Calculated properties

crystal & symmetry & system & method & remark & result & experimental value \\
\hline
cubic CoFe & Pm-3m & - & DFT (PBEsol) & - & volume 10.9 Å³/atom & volume = 11.66 Å³/atom (diffraction) \\
rhombohedral InGaAl2O6 & R3 & (0001) in-plane biaxial strain of -1.2% & DFT (PBEsol) & - & strain normal to the (0001) plane 0.854 % & - \\
tetragonal TaWN2 & P4/mmm & - & TPSS & doubtful & mean Fermi velocity 6.851 10⁵ m/s & - \\
InGaPSb & Pmm2 & +1% biaxial strain in the (001) plane & DFT (r2SCAN) & - & energy relative to the unstrained cell 1.476 meV/atom; mean in-plane stress, positive in tension 0.908 GPa & - \\